Simulation summary

Calculations on PbNb6S16 (space group Amm2) (at 4 GPa) with r²SCAN yield a lattice constant a of 4.628 Å, a lattice constant b of 12.55 Å, a lattice constant c of 17.01 Å, a density of 4.294 g/cm³, a mean distance to the nearest neighbour of 2.378 Å and a shortest distance from Pb to its first shell of neighbours of 2.986 Å.
Experiment gives unstrained Li3Sb (Na3As type, P63/mmc) a = 4.71 Å (high-temperature phase). Experiment gives unstrained Li3Sb (α, Na3As type, P63/mmc) a density of 2.98 g/cm³ (X-ray density). Calculations on hexagonal Li3Sb (space group P63/mmc) (+3.6% biaxial strain in the (0001) plane) with GGA-PBEsol yield a lattice constant a of 4.810 Å, a lattice constant c of 8.250 Å, a density of 2.865 g/cm³, a mean distance to the nearest neighbour of 2.737 Å, a shortest distance from Sb to its first shell of neighbours of 2.776 Å and a longest distance from Sb to its first shell of neighbours of 3.087 Å.
In the lab, Zn3P2 (P42/nmc) shows a = 8.113, c = 11.473 Å (tetragonal) and a density of 4.54 g/cm³ (300 K, X-ray). Calculations on alpha-zinc phosphide with r²SCAN yield a lattice constant a of 8.034 Å, a lattice constant c of 11.32 Å, a density of 4.694 g/cm³, a mean distance to the nearest neighbour of 2.342 Å, a shortest distance from Zn to its first shell of neighbours of 2.314 Å and a longest distance from Zn to its first shell of neighbours of 2.588 Å.
Calculations on rhombohedral AuPt2Sn4 (space group #166) (biaxially strained by +3% in the (0001) plane) with r²SCAN yield a lattice constant a of 4.533 Å, a lattice constant c of 27.17 Å, a density of 10.94 g/cm³, a mean distance to the nearest neighbour of 2.786 Å, a shortest distance from Sn to its first shell of neighbours of 2.739 Å and a longest distance from Sn to its first shell of neighbours of 3.003 Å.
Calculations on Hf2PdN (space group Cmcm) (+2% uniaxial strain along [100]) with r²SCAN yield a lattice constant a of 3.241 Å, a lattice constant b of 16.60 Å, a lattice constant c of 4.483 Å, a density of 13.14 g/cm³, a mean distance to the nearest neighbour of 2.366 Å and a shortest distance from Pd to its first shell of neighbours of 2.693 Å.
Calculations on trigonal As2In4NP (space group #156) (under an applied pressure of 2 GPa) with r²SCAN yield a lattice constant a of 4.048 Å, a lattice constant c of 13.37 Å, a density of 5.727 g/cm³ and a mean distance to the nearest neighbour of 2.419 Å.
With GGA-PBEsol, we obtain for trigonal CoIrRu4 (space group #156) (-1.6% axial strain in the [11-20] direction) a lattice constant a of 2.677 Å, a lattice constant c of 12.60 Å, a density of 14.06 g/cm³, a mean distance to the nearest neighbour of 2.575 Å, a shortest distance from Co to its first shell of neighbours of 2.520 Å and a longest distance from Co to its first shell of neighbours of 2.677 Å.
With r²SCAN, we obtain for Cd3MgS2Se2 (space group Cmmm) a lattice constant a of 7.849 Å, a lattice constant b of 11.03 Å, a lattice constant c of 3.911 Å, a density of 5.726 g/cm³, a mean distance to the nearest neighbour of 2.734 Å and a shortest distance from Mg to its first shell of neighbours of 2.698 Å.
With r²SCAN, we obtain for CuPt-ordered AsGa2P (under an applied pressure of 1 GPa) a lattice constant a of 3.913 Å, a lattice constant c of 19.18 Å, a density of 4.806 g/cm³, a mean distance to the nearest neighbour of 2.374 Å, a shortest distance from As to its first shell of neighbours of 2.414 Å and a longest distance from As to its first shell of neighbours of 2.441 Å.
Calculations on monoclinic Ag2SeTe2 (space group #12) with r²SCAN yield a lattice constant a of 7.263 Å, a lattice constant b of 4.157 Å, a lattice constant c of 9.072 Å, a density of 6.931 g/cm³, a mean distance to the nearest neighbour of 2.762 Å and a β of the conventional cell of 105.9 °.
With GGA-PBEsol, we obtain for monoclinic Fe7Ni3 (space group #12) (+2% axial strain in the [001] direction) a lattice constant a of 12.94 Å, a lattice constant b of 3.369 Å, a lattice constant c of 5.097 Å, a density of 8.635 g/cm³, a mean distance to the nearest neighbour of 2.441 Å and a shortest distance from Ni to its first shell of neighbours of 2.441 Å.
Measurements on La4Ti3O12 (R-3) find a = 5.561, c = 26.24 Å (neutron powder diffraction refinement). With r²SCAN, we obtain for La4Ti3O12 (space group R-3) a lattice constant a of 5.566 Å, a lattice constant c of 26.20 Å, a density of 6.317 g/cm³, a mean distance to the nearest neighbour of 2.024 Å, a shortest distance from La to its first shell of neighbours of 2.425 Å and a longest distance from La to its first shell of neighbours of 2.815 Å.
With r²SCAN, we obtain for trigonal Ag8Li (space group #164) (-0.75% axial strain in the [0001] direction) a lattice constant a of 2.912 Å, a lattice constant c of 20.83 Å, a density of 9.446 g/cm³, a mean distance to the nearest neighbour of 2.840 Å, a shortest distance from Ag to its first shell of neighbours of 2.756 Å and a longest distance from Ag to its first shell of neighbours of 2.912 Å.
With HSE, we obtain for rhombohedral As2Fe3HfTi (space group #160) a lattice constant a of 4.018 Å, a lattice constant c of 19.89 Å, a density of 9.741 g/cm³ and a mean distance to the nearest neighbour of 2.442 Å.
With GGA-PBEsol, we obtain for orthorhombic Ag3AuTi3 (space group #65) (biaxially strained by -2.4% in the (010) plane) a lattice constant a of 4.574 Å, a lattice constant b of 21.59 Å, a lattice constant c of 4.575 Å, a density of 9.762 g/cm³, a mean distance to the nearest neighbour of 2.726 Å and a shortest distance from Au to its first shell of neighbours of 2.709 Å.
Calculations on monoclinic Co2Ni2PdPt5 (space group #10) (-1% axial strain in the [100] direction) with r²SCAN yield a lattice constant a of 4.564 Å, a lattice constant b of 2.715 Å, a lattice constant c of 11.05 Å, a density of 16.07 g/cm³, a mean distance to the nearest neighbour of 2.617 Å and a shortest distance from Ni to its first shell of neighbours of 2.622 Å.